BaBO3 in P1 by RPA@r2SCAN -> ΔEf -2.61 eV/atom
La2Se3 in C2/c by PBEsol -> ΔEf -1.90 eV/atom [measured: La2Se3 (cubic, I-43d): formation enthalpy -933 kJ/mol, or -1.934 eV/atom (298 K)]
NaInSnF6 in P312 by LDA -> ΔEf -2.59 eV/atom
Na2CdPb in F-43m by LDA -> ΔEf -0.19 eV/atom
Ta2CrMn in P4/mmm by SevenNet-0 (machine-learned potential) -> ΔEf -0.19 eV/atom
Mo4WRu3 in P4/mmm by HSE06 (remark: doubtful: it includes the strain energy of another functional's geometry) -> ΔEf 0.25 eV/atom
ScSbO4 in P21/c by RPA@r2SCAN -> ΔEf -2.57 eV/atom
MgCu2WO6 in R3 by LDA (remark: doubtful: it includes the strain energy of another functional's geometry) -> ΔEf -1.88 eV/atom
CaAg2Sn in Fm-3m by r2SCAN -> ΔEf -0.34 eV/atom
PdSn2 in Fm-3m by MS-B86bl -> ΔEf -0.46 eV/atom [measured: PdSn2 (I41/acd): formation enthalpy -150 kJ/mol, or -0.518 eV per atom (at 300 K, by direct drop calorimetry)]
TiNbC2 in P-6m2 by rMS-RPBEl -> ΔEf -0.56 eV/atom
ZrRuSi in Pnma by r2SCAN -> ΔEf -0.99 eV/atom
CuAlCl4 in I-4 by rVV10 (remark: doubtful: it relaxed to a cell whose proportions differ from the given one's by over 8%) -> ΔEf -1.36 eV/atom
HgBe4Se2Te3 in R3m by PBEsol -> ΔEf -0.34 eV/atom
LiBeSb in F-43m by r2SCAN+D3(BJ) -> ΔEf -0.24 eV/atom
CaSr3Zn2 in P4mm by LDA -> ΔEf -0.13 eV/atom
Co2Si in P-62m by BEEF-vdW -> ΔEf -0.32 eV/atom [measured: Co2Si (Pnma): formation enthalpy -115 kJ/mol (298 K)]
Sc4Zr2ZnGaC2 in I4/mmm by WC (remark: doubtful: it includes the strain energy of another functional's geometry) -> ΔEf -0.60 eV/atom
Ca3Cd2 in P-3m1 by r2SCAN -> ΔEf -0.25 eV/atom
WC2 in R-3m by RPA@r2SCAN -> ΔEf 1.22 eV/atom
NbOCl2Br in C2/m by HSE06+D3(BJ) -> ΔEf -1.72 eV/atom
CuSbSe in Pmn21 by rev-vdW-DF2 -> ΔEf -0.10 eV/atom
GaScIn2N4 in Cm by LDA (remark: doubtful: it includes the strain energy of another functional's geometry) -> ΔEf -0.60 eV/atom
YGa2AlN4 in Pmm2 by r2SCAN -> ΔEf -1.03 eV/atom
WMoPt2 in I4/mmm by LDA -> ΔEf -0.26 eV/atom
HfSi5Mo2Ru4 in I4/mmm by r2SCAN -> ΔEf -0.51 eV/atom
Zr4CuPdAs6 in I-42m by PET-OMat-S (machine-learned potential) -> ΔEf -0.76 eV/atom
Ga2Te2S in Cc by WC (remark: doubtful: it includes the strain energy of another functional's geometry) -> ΔEf -0.41 eV/atom
Zr5RuAl4 in P4/mmm by AM05 (remark: doubtful: it includes the strain energy of another functional's geometry) -> ΔEf -0.44 eV/atom
MgScNi in I4mm by HSE06 -> ΔEf -0.27 eV/atom
Y3PdIn2 in P-3m1 by PET-OMAD-S (machine-learned potential) -> ΔEf -0.60 eV/atom
AgZn2AlTe4 in I-42m by HSE06 -> ΔEf -0.55 eV/atom